DFT results

Task: estimate the DFT-PBE result for Mn$_{2}$SeTe (P2/m, #10) (uniaxial strain ∥ [001]: -3%).
Answer: magnetization M 0.0 μB per atom

Q: What does EAM (force field) give for Fe2PtPd (P4/mmm) (-2% biaxial strain in the (100) plane)?
A: The strain energy is 5.995 meV atom⁻¹ and the average in-plane normal stress (+ tensile, − compressive) is -3.821 GPa.

Task: estimate the PET-OMat-S (machine-learned potential) result for FeCoO$_{2}$ (P4/mmm, #123) (under biaxial strain of -1.5% in the (001) plane) (remark: not the ground state).
Answer: strain energy 2.303 meV atom⁻¹ and average in-plane normal stress (+ tensile, − compressive) -2.595 GPa

Q: What does PBE0@PBE give for spinel Y$_{2}$CdS$_{4}$ (at 0.5 gigapascals)?
A: The computed band gap is 2.8 eV.

Q: What does DFT-PBE give for LaCu$_{2}$ (P6/mmm, #191)?
A: The DOS within ~0.2 eV of E$_{F}$ is 0.624 states/eV per atom and the mean Fermi speed is 5.283 10⁵ m/s.

Q: What does MACE-MPA-0+D3(BJ) (machine-learned potential) give for LaYAl2O6 (P-3m1) (remark: without LO-TO splitting)?
A: The maximum zone-center phonon frequency (no LO-TO splitting) is 851 cm-1.

Q: What does PBEsol+D3(BJ) give for Al$_{4}$Se$_{3}$S (P3m1, #156) (+1.6% biaxial strain in (0001), no Poisson relaxation)?
A: The strain energy is 4.636 meV atom⁻¹ and the average in-plane normal stress (+ tensile, − compressive) is 1.928 GPa.

In the lab, unstrained Au2Pb (Fd-3m) shows a volume of 20.75 Å³/atom (diffraction).
Q: What does SCAN give for cubic Laves phase Au$_{2}$Pb (under biaxial strain of +2.4% in the (110) plane)?
A: The volume per atom is 21 Å3/atom.

Q: What does DFT-PBE give for KAgGeF$_{6}$ (F-43m, #216)?
A: The minimum optical phonon frequency ω$_{min}$ at the Γ point (imaginary modes negative) is -47.84 cm-1, the ε$_{∞}$ (isotropic average) is 2.213, the isotropically averaged refractive index n(λ → ∞) is 1.488 and the n$_{e}$ − n$_{o}$ is 0.000.

Task: estimate the optB88-vdW result for Ru$_{2}$PtNi (P3m1, #156) (under biaxial strain of -1% in the (0001) plane) (remark: doubtful: the average over energy may be far from the value at the Fermi level itself, and can even change the other way).
Answer: DOS within ~0.2 eV of E$_{F}$ 1.354 states/eV per atom

Task: estimate the DFT-PBE result for BaCaOSe (P4/mmm, #123) (at 3 gigapascals).
Answer: volume per atom 24 Å3/atom

Task: estimate the HSE06@PBE result for In$_{2}$PAs (P3m1, #156) (uniaxial strain ∥ [0001]: -0.5%).
Answer: computed lowest direct bandgap 0.815 eV

Task: estimate the DFT-PBE result for Sr$_{2}$HfSnO$_{6}$ (C2/m, #12) (at 4 gigapascals) (remark: doubtful).
Answer: reciprocal of the direction-averaged inverse hole effective mass 2.103 m_e

Q: What does PBE+D3(BJ) give for W$_{4}$Se$_{5}$Te$_{3}$ (P3m1, #156)?
A: The computed band gap is 0.2 eV.

Q: What does DFT (r2SCAN) give for HfZr$_{2}$VN$_{4}$ (C2/m, #12)?
A: The DOS within ~0.2 eV of E$_{F}$ is 0.204 states/eV per atom, the near-E$_{F}$ spin polarization is -39.48 % and the largest atomic spin magnetic moment is 1.979 μ_B.

In the lab, unstrained WS2 (3R, R3m) shows an optical gap of 2.07 eV.
Task: estimate the LDA (VWN) result for rhombohedral WS$_{2}$ (sheared by +2.4% between the [1-100] and [0001] axes).
Answer: computed band gap 0.8 eV

Q: What does TPSS give for SnSiS$_{4}$ (P2, #3) (remark: doubtful: it includes the strain energy of another functional's geometry)?
A: The formation energy is -0.4 eV/atom.

Task: estimate the r²SCAN+rVV10 result for HfTeSe (P3m1).
Answer: computed band gap 0.0 eV

Q: What does DFT-PBE give for NbNi$_{9}$Al$_{2}$ (P4/mmm, #123)?
A: The computed band gap is 0.0 eV.

Q: What does rVV10 give for CuH4CoO4 (P-1)?
A: The lattice constant a is 3.302 Å, the b is 4.613 Å, the c lattice constant is 5.499 Å, the crystallographic density D$_{x}$ is 3.817 g/cm³ and the avg. NN distance r$_{NN}$ is 1.188 Å.

Experimentally, unstrained GaInO3 (β-Ga2O3 type, C2/m) has a band gap of 3.3 eV (approximate).
Q: What does HSE06@PBE give for GaInO$_{3}$ (R32, #155) (uniaxial strain ∥ [0001]: +0.75%)?
A: The computed lowest direct bandgap is 3.333 eV.

Task: estimate the DFT-PBEsol result for InGaAl2O6 (Cm) (-2% biaxial strain in the (010) plane).
Answer: computed lowest direct bandgap 3.101 eV

As measured, Mg2Pb (Fm-3m) has a bulk modulus of 38.6 GPa.
Task: estimate the WC result for antifluorite Mg$_{2}$Pb.
Answer: K$_{0}$ 40 GPa

Task: estimate the optB88-vdW result for WMoS$_{2}$Se$_{2}$ (P3m1, #156) (remark: doubtful: it includes the strain energy of another functional's geometry).
Answer: formation energy -0.8 eV/atom